- intermetallic BaAgGa$_3$ [#107], biaxial ε$_∥$ = +2.4%, (001) plane: DFT (r2SCAN) volume 23.6 Å³/atom
- Ca3Sr3As4P2 [P-62m]: DFT (PBEsol) volume 26.9 Å³/atom
- CdSnSiO$_5$ [#15]: r²SCAN+SOC volume 12.2 Å³/atom
- Ca2YS3 [P-3m1], +1.5% uniaxial strain along [0001]: hybrid DFT (HSE06) volume 22.3 Å³/atom
- ordered Mg$_{0.5}$Zn$_{0.5}$Se [#156]: DFT (LDA) volume 23.4 Å³/atom
- InGa2Al3As4Sb2 [Cm], +1.5% uniaxial strain along [100]: PET-OMAD-S (machine-learned potential) volume 25.8 Å³/atom
- C40 VSi$_2$ [#180], biaxial ε$_∥$ = +2%, (11$\bar{2}$0) plane: MS0 volume 13.0 Å³/atom; vs expt.: unstrained VSi2 (P6422): volume = 12.82 Å³/atom (diffraction)
- Ba2CaRuSe6 [I4/m]: DFT (PBEsol) volume 26.6 Å³/atom